r²SCAN+D3(BJ) run on orthorhombic SiS2 finished: density = 2.114 g/cm³, mean distance to the nearest neighbour = 2.128 Å, lattice constant a = 5.485 Å, lattice constant b = 9.580 Å, lattice constant c = 5.512 Å, shortest distance from Si to another atom = 2.128 Å; vs lab value: density 2.02 g/cm³ (orthorhombic), a = 5.564 Å (structure determination, on the paper's own axes)
vdW-DF2 run on orthorhombic NbRuNiCu [Pmmm, No. 47] finished: mean Fermi velocity = 3.334 10⁵ m/s
DFT-r2SCAN run on orthorhombic Pt2Pd2Cd [Immm, No. 71] finished: volume = 15.8 Å³ per atom
DFT-HSE06 run on tetragonal AgIn2BiS2 [I-4m2, No. 119] finished: density of states within about 0.2 eV of the Fermi level = 0.099 states/eV per atom
r²SCAN+rVV10 run on monoclinic MgSbO2F [P2_1/m, No. 11], +2% uniaxial strain along [001] finished: theoretical smallest direct gap = 4.171 eV
LDA (VWN) run on TaW3Mo4 [Pmmm], on the lattice of TaNb3Mo4 finished: density of states within about 0.2 eV of the Fermi level = 0.551 states/eV per atom
DFT-r2SCAN run on trigonal InCdVBr6 [P312, No. 149] (remark: without LO-TO splitting) finished: highest zone-center phonon = 211 cm⁻¹
r²SCAN+SOC run on Hf2PbN [P63/mmc] finished: formation energy = -0.95 eV per atom